{"formula": "CdTeMoO6", "case": "2D sheet, -1.5% uniaxial strain in its plane, at right angles to a shortest lattice vector", "xc": "r2SCAN", "energy relative to the unstrained cell [meV/atom]": 0.093, "uniaxial stress, positive in tension [N/m]": -0.339}
{"formula": "MgSe2O5", "sg": "#15", "xc": "mBJ", "calculated band gap [eV]": 4.28}
{"formula": "ZrSiO4", "sg": "#5", "xc": "PBEsol", "remark": "doubtful", "hole mass (harmonic mean over directions) [m_e]": 2.300}
{"formula": "PbSrTi2O6", "sg": "P4/mmm", "xc": "PW91", "remark": "doubtful: it includes the strain energy of another functional's geometry", "formation energy [eV per atom]": -2.74}
{"formula": "LiBPbO4", "sg": "#82", "case": "on the lattice of LiBGeO4", "xc": "PBEsol", "remark": "without LO-TO splitting", "highest zone-center phonon frequency [cm⁻¹]": 1007}
{"formula": "PbTaCSn", "sg": "Pmm2", "xc": "LAK", "density of states within about 0.2 eV of the Fermi level [states/eV per atom]": 0.289, "mean Fermi velocity [10⁵ m/s]": 5.562}
{"formula": "TaTiSi2", "sg": "#47", "xc": "r2SCAN", "formation energy [eV per atom]": -0.38}
{"formula": "SiO2", "sg": "#180", "case": "+0.75% uniaxial strain along [1-100]", "xc": "PET-OMat-S (machine-learned potential)", "energy relative to the unstrained cell [meV/atom]": 0.318, "uniaxial stress, positive in tension [GPa]": 0.968}
{"formula": "RbCl", "sg": "Pm-3m", "case": "-0.5% biaxial strain in the (110) plane", "xc": "PBEsol", "mean electron effective mass [electron masses]": 0.36, "experiment": "unstrained RbCl (Fm-3m): electron mass = 1 m_e (polaron mass, low magnetic field, approximate, cyclotron resonance)"}
{"formula": "Ta3WNbC5", "sg": "Imm2", "xc": "PBEsol", "density of states within about 0.2 eV of the Fermi level [states/eV per atom]": 0.374}
{"formula": "Ni2CuSn", "sg": "#40", "xc": "MACE-MPA-0 (machine-learned potential)", "volume [Å³ per atom]": 13.4, "experiment": "Ni2CuSn (Fm-3m): volume = 13.05 Å³/atom (diffraction)"}
{"formula": "HfWTiN3", "sg": "#44", "xc": "PET-OMat-S (machine-learned potential)", "volume [Å³ per atom]": 10.6}
{"formula": "In2AlN2Sb", "sg": "Imm2", "xc": "PBEsol", "lowest optical phonon at the zone centre (negative if imaginary) [cm⁻¹]": 65.96}
{"formula": "ScAlAs2", "sg": "#141", "xc": "PBEsol", "density [g/cm³]": 4.787, "mean distance to the nearest neighbour [Å]": 2.592, "lattice constant a [Å]": 5.401, "lattice constant c [Å]": 10.55, "shortest distance from Al to another atom [Å]": 2.555}
{"formula": "Zn3InGaO6", "sg": "#160", "case": "at 15 GPa", "xc": "revTPSS", "calculated smallest direct gap [eV]": 1.144}
{"formula": "InB4Sb5", "sg": "#160", "xc": "LDA", "volume [Å³ per atom]": 20.6}
{"formula": "ordered CoGe0.25Si0.75", "sg": "#146", "case": "+1% uniaxial strain along [0001]", "xc": "MACE-MPA-0 (machine-learned potential)", "lowest optical phonon at the zone centre (negative if imaginary) [cm⁻¹]": 160.7}
{"formula": "Mn3Co3Ni2N2", "sg": "#99", "xc": "optB88-vdW", "net magnetic moment [μB per atom]": 1.09}
{"formula": "ordered Cd0.2Zn0.8O", "sg": "#8", "case": "+0.8% biaxial strain in the (001) plane", "xc": "PBEsol", "remark": "doubtful: the gap is so narrow that the bands may be inverted", "mean electron effective mass [electron masses]": 0.06}
{"formula": "MnSbS2Br", "sg": "#12", "case": "spins alternating (001) planes", "xc": "PBEsol", "net magnetic moment [μB per atom]": 0.00}
{"formula": "zinc blende TaC", "xc": "PBE", "bulk modulus [GPa]": 224, "experiment": "TaC (Fm-3m): bulk modulus = 344 GPa (room-temperature experiment of Brown et al. 1966)"}
{"formula": "delta-MoN", "sg": "P63mc", "case": "+1.6% biaxial strain in the (0001) plane, other dimensions held", "xc": "PBEsol", "density of states within about 0.4 eV of the Fermi level [states/eV per atom]": 0.397, "energy relative to the unstrained cell [meV/atom]": 11.58, "mean in-plane stress, positive in tension [GPa]": 11.59}
{"formula": "Li6SbPTe8", "sg": "#38", "xc": "PBE", "volume [Å³ per atom]": 29.3}
{"formula": "ordered In0.25Ga0.25Al0.5N", "sg": "#6", "case": "+2% biaxial strain in the (001) plane", "xc": "PBE", "mean electron effective mass [electron masses]": 0.19}
{"formula": "Cd3Mg4O7", "sg": "#44", "case": "+1% uniaxial strain along [010]", "xc": "r2SCAN", "lattice constant a [Å]": 3.348, "lattice constant b [Å]": 23.82, "lattice constant c [Å]": 4.786, "density [g/cm³]": 4.755, "mean distance to the nearest neighbour [Å]": 2.022, "shortest distance from Cd to its first shell of neighbours [Å]": 2.195}
{"formula": "ordered GeS0.5Se0.25Te0.25", "sg": "#8", "case": "+3% uniaxial strain along [001]", "xc": "PET-OMAD-S (machine-learned potential)", "volume [Å³ per atom]": 21.7}
{"formula": "SrRuO3", "sg": "#63", "case": "at 5 GPa", "xc": "r2SCAN+rVV10", "density of states at the Fermi level [states/eV per atom]": 0.368}
{"formula": "HfZr3O8", "sg": "P-4m2", "xc": "HSE06+D3(BJ)-ATM", "calculated band gap [eV]": 5.75}
{"formula": "WMoS2Se2", "sg": "Pm", "xc": "GFN1-xTB (tight binding)", "hole mass (harmonic mean over directions) [m_e]": 0.997}
{"formula": "Mg3FeAl9As5", "sg": "#189", "xc": "PBE", "largest spin moment on one atom [μB]": 0.000}
{"formula": "La2Ag2ZnSn", "sg": "#7", "xc": "PBEsol", "density [g/cm³]": 7.820, "mean distance to the nearest neighbour [Å]": 2.805, "lattice constant a [Å]": 5.915, "lattice constant b [Å]": 6.078, "lattice constant c [Å]": 8.804, "β of the conventional cell [°]": 114.6}
{"formula": "thortveitite-type Cd2As2O7", "xc": "GW (G0W0 from PBEsol)", "calculated smallest direct gap [eV]": 3.932}